First-principles data

rVV10 predicts that Ba$_{2}$B$_{6}$O$_{9}$(OH)$_{4}$ (P2$_{1}$) has an average volume per atom of 10.1 Å³ per atom. Measurements on it find a volume of 9.86 Å³/atom (296 K, diffraction).
r2SCAN predicts that β-sodium ferrite has an average volume per atom of 13.5 Å³ per atom. Experiment gives it a volume of 13.60 Å³/atom (diffraction).
RPBE gives MoPt2-type VPt2 (Immm) an average volume per atom of 15.0 Å³ per atom. When it is measured, the volume is 14.39 Å³/atom (diffraction).
r2SCAN+D4 gives θ-copper dialuminide (I4/mcm) an average volume per atom of 14.2 Å³ per atom. In experiments on it, the volume is 14.96 Å³/atom (diffraction).
PBE gives Ni (nickel) an average volume per atom of 10.9 Å³ per atom. In experiments on it, the volume is 10.94 Å³/atom (diffraction).
revTPSS gives CsInCl$_{3}$ (I4/m) an average volume per atom of 32.8 Å³ per atom.
PBEsol predicts that Zn$_{2}$MoO$_{4}$(SeO$_{3}$) (P2$_{1}$) has an average volume per atom of 13.9 Å³ per atom. Experimentally, it has a volume of 13.87 Å³/atom (293 K, diffraction).
HSE06 gives Na2ZnSn2S6 (Fdd2) an average volume per atom of 26.1 Å³ per atom. When it is measured, the volume is 25.28 Å³/atom (293 K, diffraction).
BLYP gives monoclinic sodium antimony disulfide (C2/c) an average volume per atom of 27.0 Å³ per atom. When NaSbS2 (P-1) is measured, the volume is 23.95 Å³/atom (diffraction).
HSE06 gives NaBa$_{4}$Sb$_{3}$O$_{12}$ (Im$\bar{3}$m) an average volume per atom of 14.2 Å³ per atom. In experiments on it, the volume is 14.18 Å³/atom (298 K, diffraction).
PBE+D3 predicts that rock-salt ytterbium monotelluride has an average volume per atom of 29.5 Å³ per atom. Experimentally, YbTe (Fm-3m) has a volume of 32.25 Å³/atom (diffraction).
rev-vdW-DF2 predicts that EuPO$_{4}$ (europium(III) phosphate) (P2$_{1}$/c) has an average volume per atom of 12.1 Å³ per atom. Measurements on EuPO4 (P21/c) find a volume of 11.57 Å³/atom (diffraction).
HSE06 gives Ti$_{2}$InC (P6$_{3}$/mmc) an average volume per atom of 14.8 Å³ per atom.
BEEF-vdW gives GdIr$_{2}$ (Fd$\bar{3}$m) an average volume per atom of 18.6 Å³ per atom. Experimentally, it has a volume of 17.93 Å³/atom (diffraction).
revPBE predicts that LiBa$_{4}$Ga$_{5}$Se$_{12}$ (P$\bar{4}$2$_{1}$c) has an average volume per atom of 29.8 Å³ per atom. As measured, LiBa4Ga5Se12 (P-421c) has a volume of 27.35 Å³/atom (93 K, diffraction).
r2SCAN+rVV10 gives NaCl-type ytterbium monophosphide an average volume per atom of 21.7 Å³ per atom. When it is measured, the volume is 21.39 Å³/atom (diffraction).